The (100) face of NpCu2Ge2 (neptunium copper germanide) (space group I4/mmm) (4.0 Å slab) was studied in DFT-PBEsol, where its work function φ equals 4.23 eV. A neutral Si monovacancy (site 2 of 3) in Zr2Pt3NiSi4 (zirconium platinum nickel silicide) (space group P-4m2) (40-atom supercell, elemental reference states) was studied in SOGGA (remark: doubtful: it includes the strain energy of another functional's geometry), where its defect formation enthalpy ΔH_f equals 2.49 eV. As at the Nb position in Nb3Te (niobium telluride) (space group Pm-3n) (4.17% As-doped) was studied in HISS, where its density of states within about 0.4 eV of the Fermi energy equals 0.387 states/eV per atom. the La5PAs4 (100) surface (space group Immm) (6.5 Å slab) was studied in hybrid DFT (HSE06), where its work function φ equals 3.42 eV. Within hybrid DFT (HSE06), Gd at the Ta position in cubic double perovskite strontium aluminum tantalate (1-in-4 replacement) (remark: doubtful: it includes the strain energy of another functional's geometry) is found to have an energy of substitution of 7.40 eV. Ru4NiAl4Ge (ruthenium nickel aluminum germanide) (space group Cm) was studied in PET-OMat-S (machine-learned potential), where its bulk modulus K equals 194 GPa. Within DFT (r2SCAN), the (110) face of Pt-Cu compound Pt4Cu (space group I4/m) (4.3 Å slab) is found to have a mean NN distance of 2.571 angstrom, a z_max − z_min of the slab's atomic positions of 2.878 angstrom and a separation of the closest pair of atoms of 2.546 angstrom. Li2PdI6 (lithium palladium iodide) (space group P-31m) was studied in r2SCAN+D3(BJ), where its theoretical E_g equals 0.77 eV. In the lab, HfN (Fm-3m) shows a bulk modulus of 306 GPa (rock salt, from single-crystal elastic constants). delta-hafnium nitride was studied in DFT (LDA), where its bulk modulus K equals 303 GPa. Within MACE-MPA-0 (machine-learned potential), Bi at the Pb position (site 3 of 3) in Pb5CdS6 (lead cadmium sulfide) (space group C2/m) (1-in-15 replacement) is found to have an energy of substitution of 0.46 eV. Hf8Au2SiGeC4 (space group Imm2) was studied in DFT-PBEsol, where its density of states within about 0.4 eV of the Fermi energy equals 0.443 states/eV per atom and its mixing energy relative to Hf4AuGeC2 and Hf4AuSiC2 in the P-6m2 structure equals 0.627 meV/atom. Within vdW-DF2, the (11-20) surface of Mg2Cd2S3Te (space group P3m1) (10.5 Å film) is found to have a theoretical direct band gap of 1.290 eV. Within PET-OMAD-S+D3(BJ) (machine-learned potential), Cd8Hg2Te3SSe6 (space group Pm) is found to have a polycrystalline transverse sound velocity of 1.419 km s⁻¹ and a Debye temperature from elastic constants of 156.1 K. Within vdW-DF2, a neutral Sn vacancy (site 1 of 6) in Sn6GeSi3 (space group R3m) (30-atom cell, from the pure elements) (remark: doubtful: it includes the strain energy of another functional's geometry) is found to have a defect formation enthalpy ΔH_f of 1.72 eV. A thin film exposing the (001) face of Cr2TeO6 (≈9-Å-thick layer) was studied in rMGGAC, where its conduction band minimum below the vacuum level equals 5.96 eV. Measurements on CaO (Fm-3m) find a shear modulus of 81 GPa, a Young's modulus of 200 GPa (ceramic), a C11 of 226 GPa, a C12 of 59 GPa (NaCl type, single crystal, 298 K), a C44 of 81 GPa (single crystal, single-crystal ultrasonics) and a Poisson's ratio of 0.22 (polycrystal, 273 K). rock salt quicklime (space group Fm-3m) was studied in hybrid DFT (HSE06), where its VRH shear modulus G equals 80.53 GPa, its polycrystalline Young's modulus (Hill) equals 195.8 GPa, its elastic stiffness constant C11 equals 221.0 GPa, its elastic stiffness constant C12 equals 61.55 GPa, its elastic stiffness constant C44 equals 81.08 GPa and its Hill-averaged Poisson ratio equals 0.215. Within DFT (r2SCAN), the (010) face of TiSnSb (titanium tin antimonide) (space group Fddd) (12.1 Å slab) is found to have a mean NN distance of 2.829 angstrom, a z_max − z_min of the slab's atomic positions of 10.85 angstrom and a separation of the closest pair of atoms of 2.718 angstrom. Within DFT (LDA), the (001) face of Ag-Al compound Ag3Al (space group C2/c) (7.0 Å slab) (remark: doubtful: it includes the strain energy of another functional's geometry) is found to have a surface energy σ of 1.14 J m⁻². Within SCAN, a neutral Ge antisite on the Si site (site 4 of 7) in Sn2Ge3Si7 (space group Pm) (supercell size: 24 atoms) is found to have a theoretical widest gap in the density of states around E_F of 0.481 eV and a theoretical energy of the lowest unoccupied state relative to the highest occupied state of 0.481 eV. SrInClBr2 (space group P21/m) was studied in r2SCAN+SOC (remark: doubtful), where its directional harmonic mean hole mass ⟨1/m_h*⟩⁻¹ equals 5.016 mₑ. The (100) face of Hf2TiSi2 (hafnium titanium silicide) (space group P4/mbm) (10.1 Å slab) was studied in DFT-PBEsol, where its work function φ equals 3.84 eV. the Hf-V-Nb-Co compound Hf5VNb2Co4 (space group I4/mmm) was studied in DFT (r2SCAN), where its density of states within about 0.4 eV of the Fermi energy equals 0.640 states/eV per atom, its spin polarization around the Fermi energy equals 25.01 % and its largest single-site spin moment (m_max) equals 1.565 μB. Within DFT (r2SCAN), Hf6Co4Cu5Au (space group Amm2) is found to have an avg. distance from Cu to its 12 NNs of 2.851 angstrom. Within DFT (r2SCAN), the Ru-Ni compound RuNi8 (space group I4/mmm) is found to have a lattice parameter a of 7.475 angstrom and a lattice parameter c of 3.540 angstrom. Within MACE-MPA-0 (machine-learned potential), a neutral As antisite on the Al site (site 1 of 5) in GaAl5As5Sb (space group P3m1) (48-atom supercell, elemental reference states) is found to have a defect formation enthalpy ΔH_f of 1.90 eV. Within SOGGA11-X, InGa3Al3Sb7 (indium gallium aluminum antimonide) (space group Imm2) is found to have a theoretical widest gap in the density of states around E_F of 2.429 eV and a theoretical energy of the lowest unoccupied state relative to the highest occupied state of 2.429 eV. Within r2SCAN+rVV10, the L10 NiFe (110) surface (space group P4/mmm) (8.7 Å slab) is found to have a work function φ of 4.65 eV. Within TM, the (100) face of Mg-Y-Au compound Mg2YAu2 (space group I4/mmm) (6.1 Å slab) is found to have a density of states within about 0.2 eV of the Fermi energy of 0.649 states/eV per atom. A neutral Sb monovacancy (site 3 of 3) in In8P3As2Sb3 (space group Cm) (supercell size: 48 atoms) was studied in DFT-PBEsol, where its theoretical energy of the lowest unoccupied state relative to the highest occupied state equals 0.000 eV. Within DFT-PBEsol, the (11-20) surface of Sc4Pt3Ga (space group R-3m) (4.6 Å film) is found to have a surface energy σ of 1.29 J m⁻². The (11-20) face of Ir-Rh-Ni-Al compound IrRh2Ni2Al5 (space group R3m) (8.3 Å slab) was studied in DFT-PBEsol, where its work function φ equals 4.97 eV. Within optB86b-vdW, the VW2GeSi5 (010) surface (space group Fmm2) (20.4 Å slab) (remark: doubtful: it includes the strain energy of another functional's geometry) is found to have a surface energy σ of 2.66 J m⁻².